DFT results

We ran HSEsol on orthorhombic LiAl₅Sb₅I (Pmn2₁, no. 31) and found that its volume per atom is 29.2 Å^3/atom.
As measured, HfSiTe (P4/nmm) has a volume of 21.84 Å³/atom (diffraction). We ran r2SCAN+D4 on trigonal hafnium silicon telluride (P3̄m1, no. 164) and found that its volume per atom is 23.2 Å^3/atom.
When rhombohedral Tm-Ni-Zn compound Tm₆Ni₁₃Zn₃ (R3̄m, no. 166) is calculated with DFT (r2SCAN), the volume per atom is 15.7 Å^3/atom.
When cubic Ga₄Al₁₂SiAs₁₅ (I4̄3m, no. 217) is calculated with DFT (r2SCAN), the volume per atom is 22.8 Å^3/atom.
We ran hybrid DFT (HSE06) on rhombohedral sodium calcium yttrium oxide (Na₃CaY₃O₇) (R3, no. 146) and found that its volume per atom is 13.5 Å^3/atom.
When orthorhombic Rb₂CuMgAlTe₄ (C222, no. 21) is calculated with r2SCAN+rVV10, the volume per atom is 31.9 Å^3/atom.
Measurements on V2O5 (Pmmn) find a volume of 12.91 Å³/atom (diffraction). We ran DFT (r2SCAN) on V2O5 (P-3m1) and found that its volume per atom is 19.2 Å^3/atom.
When triclinic TlBi₈In₂RhTa₄O₂₈ (P1, no. 1) is calculated with hybrid DFT (HSE06), the volume per atom is 14.4 Å^3/atom.
Measurements on Zn3(BO3)2 (Cc) find a volume of 11.16 Å³/atom (diffraction). We ran hybrid DFT (HSE06) on orthorhombic zinc orthoborate (Pnnm, no. 58) and found that its volume per atom is 9.5 Å^3/atom.
When hexagonal Ba-Pt-Cu compound BaPt₄Cu (P6̄m2, no. 187) is calculated with DFT (r2SCAN), the volume per atom is 18.8 Å^3/atom.
We ran DFT (r2SCAN) on tetragonal Ti-Fe-Co compound TiFeCo₂ (P4/mmm, no. 123) and found that its volume per atom is 12.4 Å^3/atom.
We ran r2SCAN+rVV10 on cubic Li-Ni-Sn compound Li₂NiSn (F4̄3m, no. 216) and found that its volume per atom is 14.2 Å^3/atom.
We ran r2SCAN+U+rVV10 on monoclinic CoSi₂O₅ (C2/m, no. 12) and found that its volume per atom is 14.5 Å^3/atom.
We ran r2SCAN+rVV10 on cubic Sc₄SbAs₃ (Pm3̄m, no. 221) and found that its volume per atom is 21.6 Å^3/atom.
We ran DFT (r2SCAN) on Ti2Rh5B5 (P3m1) and found that its volume per atom is 11.2 Å^3/atom.
When Cu16Hg8Si7PoTe32 (Cm) is calculated with HSEsol, the volume per atom is 27.9 Å^3/atom.
We ran DFT (r2SCAN) on tetragonal hafnium titanium oxide (Hf₃TiO₈) (I4̄2m, no. 121) and found that its volume per atom is 10.9 Å^3/atom.
When CaSc2Hf2N5 (C2/m) is calculated with DFT (r2SCAN), the volume per atom is 12.0 Å^3/atom.
In experiments on TiO2 (P42/mnm), the volume is 10.39 Å³/atom (diffraction). We ran hybrid DFT (HSE06) on hexagonal titanium dioxide (P6₂22, no. 180) and found that its volume per atom is 19.5 Å^3/atom.
When cubic K₂GaIO₆ (Fm3̄m, no. 225) is calculated with DFT (r2SCAN), the volume per atom is 11.7 Å^3/atom.
We ran DFT (r2SCAN) on monoclinic barium lutetium gold oxide (Ba₁₂Lu₂₃AuO₄₈) (Pm, no. 6) (spin polarisation off) and found that its volume per atom is 15.0 Å^3/atom.
When cubic nickel gallium germanide (Ni₂GaGe₃) (Pn3̄m, no. 224) is calculated with DFT (r2SCAN), the volume per atom is 15.0 Å^3/atom.
When monoclinic mercury gallium sulfide (Hg₃Ga₂S₆) (P2₁, no. 4) (spin polarisation off) is calculated with DFT (r2SCAN), the volume per atom is 23.8 Å^3/atom.
When orthorhombic Ni₈Cu₃Ga₄Ge₂Si₂ (Amm2, no. 38) is calculated with DFT (r2SCAN), the volume per atom is 12.8 Å^3/atom.
We ran r2SCANh on orthorhombic yttrium iron oxide (YFe₂O₅) (Pbam, no. 55) and found that its volume per atom is 10.8 Å^3/atom.
When tetragonal Rb₉Ca₅GaBr₁₀F₁₀ (I4, no. 79) is calculated with r2SCAN+rVV10, the volume per atom is 25.1 Å^3/atom.
When orthorhombic Ta₁₆Au₃C₈Sb₃ (Imm2, no. 44) is calculated with DFT (r2SCAN), the volume per atom is 15.2 Å^3/atom.
We ran DFT (r2SCAN) on orthorhombic scandium zirconium nitride (Sc₂ZrN₂) (Immm, no. 71) and found that its volume per atom is 14.2 Å^3/atom.
We ran DFT (r2SCAN) on tetragonal Ti-Mo-Sn compound TiMo₂Sn (P4/nmm, no. 129) and found that its volume per atom is 18.6 Å^3/atom.
We ran r2SCAN+rVV10 on orthorhombic lithium calcium arsenide (LiCaAs) (Pnma, no. 62) and found that its volume per atom is 20.2 Å^3/atom.
As measured, InBO3 (R-3c) has a volume of 10.36 Å³/atom (296 K, diffraction). When calcite-type indium borate is calculated with DFT (r2SCAN), the volume per atom is 10.5 Å^3/atom.
When monoclinic lithium niobium oxide (LiNb₆O₁₂) (C2/c, no. 15) is calculated with r2SCANh, the volume per atom is 11.2 Å^3/atom.